Computed values

compound & symmetry & system & method & volume [Å³ per atom] & observed \\
\hline
trigonal Li2SiO3 (lithium metasilicate) & P3_1 & - & r²SCAN & 9.8 & Li2SiO3 (Cmc21): volume 9.83 Å³/atom (298 K, diffraction) \\
tetragonal Lu3C4 & P4/mmm & no spin & r²SCAN & 13.6 & - \\
LiNiFe3O6 & C2 & - & r²SCAN+U & 10.0 & - \\
LaY2MnO & P4/mmm & - & r²SCAN & 23.1 & - \\
AlO(OH) & Pmn21 & - & PBE0 & 7.0 & volume 7.05 Å³/atom (diffraction) \\
cubic PrB6 (praseodymium hexaboride) & Pm-3m & - & GGA-PBE & 10.2 & volume 10.00 Å³/atom (diffraction) \\
tetragonal PbSe (lead selenide) & I4/m & - & GGA-PBE & 32.8 & PbSe (Fm-3m): volume 28.71 Å³/atom (diffraction) \\
Pb2Bi2S5 & P-3m1 & - & r²SCAN+rVV10 & 26.1 & - \\